## K<sub>3</sub>Cl<sub>2</sub>I (P-3m1, #164), (11-20)-oriented surface, film thickness 11.4 Å
HLE16 results
E<sub>vac</sub> − E<sub>VBM</sub>: 6.22 eV

## Li<sub>2</sub>ZrO<sub>3</sub> (lithium metazirconate) (Cmmm, #65), (100)-oriented surface, film thickness 10.5 Å
DFT-PBEsol results
calculated direct gap E<sub>g</sub>,dir: 2.580 eV
measured: bulk Li2ZrO3 (C2/c): smallest direct gap 5.5 eV (powder, UV-vis diffuse reflectance)